K2LiVO4 (C2/m): theory against experiment

Volume. Calculations give 15.07 Å³/atom with the RPA on the volume (on r2SCAN's orbitals), 15.02 Å³/atom with DFT-r2SCAN and 15.88 Å³/atom with DFT-PBE. In the lab it is 15.24 Å³/atom (diffraction).